Computed values

| formula | space group | case | functional | result | experiment |
|---|---|---|---|---|---|
| triclinic Hf3Zr9O23 | P1 | - | HSE06 | calculated least direct gap 2.16 eV | - |
| trigonal Sr5Ta4O15 | P-3c1 | - | HSE06 | calculated least direct gap 4.95 eV | Sr5Ta4O15 (hexagonal, P-3m1): band gap = 4.75 eV (powder) |
| NaHg2AlTe4 | I-42m | - | r²SCAN+rVV10 | calculated least direct gap 0.70 eV | - |
| triclinic strontium germanate (SrGeO3) | P-1 | - | HSE06 | calculated least direct gap 5.25 eV | SrGeO3 (cubic perovskite, Pm-3m): smallest direct gap = 3.5 eV |
| GeBr2 | Pnma | - | HSE06 | calculated least direct gap 1.94 eV | - |
| monoclinic germanium arsenide (GeAs) | C2/m | - | r²SCANh | calculated least direct gap 2.32 eV; calculated band gap with spin-orbit coupling 1.84 eV; density 4.69 g/cm³; energy above competing phases 17 meV/atom | GeAs (monoclinic layered, C2/m): band gap = 0.8 eV (single crystal, 77 K, scanning tunnelling spectroscopy); GeAs (tetragonal high-pressure phase (distorted NaCl), quenched, I4mm): density = 6.1 g/cm³ (X-ray density) |
| orthorhombic Cd4Te3Se | Pmm2 | - | r²SCANh | calculated least direct gap 1.48 eV; density 5.67 g/cm³ | - |
| hexagonal CaBeSi2C3 | P6_3/mmc | - | r2SCAN | calculated least direct gap 1.70 eV | - |
| orthorhombic germanium disulfide (GeS2) | Fdd2 | - | HSE06 | calculated least direct gap 3.60 eV; calculated band gap with spin-orbit coupling 3.54 eV; density 2.62 g/cm³; energy above competing phases 5 meV/atom | density = 2.94 g/cm³ (orthorhombic, 287 K); GeS2 (amorphous): optical gap = 3.07 eV |
| rhombohedral Cs2Sn2WN4 | R-3 | - | HSE06 | calculated least direct gap 2.43 eV | - |
| rhombohedral calcium indium sulfide (CaIn2S4) | R-3m | - | HSE06+D3 | calculated least direct gap 1.65 eV; calculated band gap with spin-orbit coupling 1.61 eV; density 3.82 g/cm³; energy above competing phases 54 meV/atom | CaIn2S4 (Fd-3m): band gap = 1.98 eV; CaIn2S4 (spinel, Fd-3m): density = 4.1 g/cm³ |
| FeRuAl4 | F222 | - | HSE06 | calculated least direct gap 0.84 eV | - |
| cubic BeRh2O4 | Fd-3m | - | HSE06 | calculated least direct gap 3.18 eV; density 7.00 g/cm³; energy above competing phases 144 meV/atom | - |
| triclinic PbBi5O7(NO3)4F | P1 | spin polarization neglected | optB86b-vdW | calculated least direct gap 1.31 eV | - |
| monoclinic silicon diselenide (SiSe2) | P2_1/c | - | HSE06 | calculated least direct gap 3.34 eV; calculated band gap with spin-orbit coupling 3.11 eV | SiSe2 (phase not stated): band gap = 2.4 eV |
| orthorhombic AgMg2InS4 | Pmn2_1 | - | HSE06 | calculated least direct gap 2.87 eV; calculated band gap with spin-orbit coupling 2.87 eV | - |
| trigonal ThZr2O6 | P-31m | - | HSE06 | calculated least direct gap 5.79 eV; calculated band gap with spin-orbit coupling 5.70 eV | - |
| Ra(NO3)2 | P-1 | - | HSE06 | calculated least direct gap 5.15 eV | - |
| Cs2MgZn2Te4 | Ibam | - | HSE06 | calculated least direct gap 3.03 eV; calculated band gap with spin-orbit coupling 2.74 eV | - |
| Sb(N3)3 | R-3 | - | HSE06 | calculated least direct gap 3.64 eV; calculated band gap with spin-orbit coupling 3.42 eV | - |
| monoclinic KY3In2Se6 | C2/m | - | r2SCAN | calculated least direct gap 1.78 eV | - |
| HgBeF4 | Cmcm | - | HSE06 | calculated least direct gap 4.94 eV; calculated band gap with spin-orbit coupling 4.41 eV | - |
| orthorhombic strontium bismuth titanate (SrBi4Ti4O15) | Cmc2_1 | - | HSE06 | calculated least direct gap 4.17 eV | - |
| rhombohedral Mg3Zn3PdO8 | R-3m | - | HSE06 | calculated least direct gap 3.96 eV; calculated band gap with spin-orbit coupling 3.44 eV | - |